First-principles data

## monoclinic BiScO4 [#13]
QSGW with the vertex results
bandgap Eg (QSGW + vertex): 3.31 eV
minimum direct band gap from QSGW with vertex corrections: 3.34 eV

## monoclinic Cu2HgSiSeS3 [#8]
DFT-r2SCAN results
ion-clamped dielectric constant (r²SCAN): 8.92

## SrCu2GeS4 [I-42m]
DFT-HSE06 results
calculated smallest direct gap: 2.10 eV
calculated band gap including spin-orbit coupling: 2.10 eV
D_calc: 4.17 g/cm3
E_hull (compound itself excluded from the hull): 36 meV per atom
observed: SrCu2GeS4 (trigonal): band gap = 2.8 eV, density = 4 g/cm³ (directly measured density)

## Sr3PdSb2 [Pnma]
r²SCANh results
magnetic moment per atom: 0.0 μB/atom

## trigonal Rb2Tl2V2O7 [#164]
DFT-r2SCAN results
elongation of the equilibrium crystal habit: 1
Wulff shape flatness: 1.13
surface area fraction of the dominant form on the equilibrium crystal shape: 36 %
average surface energy of the equilibrium crystal shape: 0.28 J/m^2
formation energy ΔEf for a 5 nm crystallite: -2.158 eV/atom
sphericity Ψ of the equilibrium particle shape: 0.906

## rhombohedral Zr2ZnAl3 [#166]
RPBE results
RPBE adsorption energy of CO: -1.92 eV

## (010)-oriented monoclinic Ba15MgO4F24 surface [#8]
DFT-r2SCAN results
γ_surf: 0.6 J/m^2

## orthorhombic Sc3RhZn2 [#65]
DFT-r2SCAN results
shear modulus μ: 50 GPa
Young's modulus: 129 GPa

## orthorhombic Ca2MgBi2 [#36]
HSE06 with spin-orbit coupling results
calculated Eg: 0.2 eV

## trigonal Y8ZnSc18N27 [#156]
r²SCANh results
atomic volume: 12 Å3/atom

## (310)-oriented monoclinic Zr9C4O2 surface [#12]
DFT-r2SCAN results
WF: 3.3 eV

## α-SnWO4
r²SCAN+rVV10 results
formation enthalpy: -2.1 eV/atom
observed: SnWO4 (phase not stated): formation enthalpy = -1163 kJ/mol, or -2.009 eV/atom (298 K)

## tetragonal Ti5VCo4 [#123]
DFT-r2SCAN results
D_calc: 6.38 g/cm3
E_hull (compound itself excluded from the hull): 19 meV per atom
atomization energy per atom: 4.99 eV/atom
electronic density of states at the Fermi level N(EF): 0.68 per eV per atom

## (31-1)-oriented monoclinic BaBiO3 surface [#12]
DFT-r2SCAN results
γ_surf: 0.6 J/m^2

## (110)-oriented cubic PdIn surface [#221]
DFT-r2SCAN results
γ_surf: 0.9 J/m^2

## famatinite-type Cu3SbSe4
r²SCAN+rVV10 results
atomic volume: 22 Å3/atom
observed: volume = 22.59 Å³/atom (diffraction)

## monoclinic Zr3TiGe4O12 [#6]
DFT-HSE06 results
calculated band gap including spin-orbit coupling: 3.74 eV

## CaMn2Sb2 [P-3m1]
r²SCAN+rVV10 results
B0: 48 GPa
observed: bulk modulus = 42 GPa (single crystal, single-crystal XRD in a diamond anvil cell below 5.4 GPa)

## orthorhombic MnIr2 [#65]
DFT-r2SCAN results
B0: 261 GPa

## (111)-oriented half-Heusler TiFeSb surface
DFT-r2SCAN results
γ_surf: 1.6 J/m^2

## (114)-oriented tetragonal MgPd2Au surface [#139]
DFT-r2SCAN results
WF: 4.6 eV

## (21-30)-oriented hexagonal BaPd3Cu2 surface [#191]
DFT-PBEsol results
γ_surf: 1.3 J/m^2

## NaCl-type RbI
DFT-HSE06 results
calculated Eg: 4.8 eV
observed: band gap = 6.1 eV (rocksalt)

## CaMg4Cu2 [P42/mnm]
DFT-r2SCAN results
D_calc: 3.00 g/cm3
E_hull (compound itself excluded from the hull): 58 meV per atom
atomization energy per atom: 2.45 eV/atom
electronic density of states at the Fermi level N(EF): 0.39 per eV per atom

## hexagonal CaAgBi [#186]
DFT-r2SCAN results
formation enthalpy: -0.7 eV/atom

## La2HfO5 [Pnma]
the study of doping limits (r²SCAN, against HSE06's band edges) results
depth of the n-type pinning level below the bottom of the conduction band: 0.49 eV
p-type dopability limit above the valence band edge: 1.32 eV

## rhombohedral SrHgS2 [#166]
DD-RSH-CAM with spin-orbit coupling results
offset of the lowest direct gap above the band gap calculated with DD-RSH-CAM: 0.64 eV

## (021)-oriented fergusonite YTaO4 surface [#15], against: SiC
band alignment (HSE06, as a correction to r²SCAN) results
HSE06 conduction band offset relative to cubic SiC: 2.16 eV
Ev(cubic SiC) − Ev at the HSE06 level: 1.32 eV
lowest charge-carrier barrier from cubic-phase SiC with the HSE06 hybrid functional: 1.32 eV

## Sc4AsTe3 [Cmmm]
DFT-r2SCAN results
magnetic moment per atom: 0.0 μB/atom

## cubic V8C7 [#212], N(i)
DFT-r2SCAN results
binding energy (BE) of one additional N atom: 0.02 eV
relaxation volume Ω_rel of an interstitial nitrogen atom: -0.6 Å^3
ΔM_tot of the cell on adding one N atom: 0.00 Bohr magnetons

## orthorhombic CdZn4Te4Se [#44], As(Se)
the study of a defect (r²SCAN+rVV10, against HSE06's band edges, with one trapped carrier's self-interaction removed) results
defect formation energy at mid-gap under the most favorable growth conditions: 0.06 eV
formation energy of the defect on its preferred site (Fermi level at midgap, most favourable chemical potentials): 0.06 eV

## CrFeCo4Al2 [R-3m]
DFT-r2SCAN results
B0: 207 GPa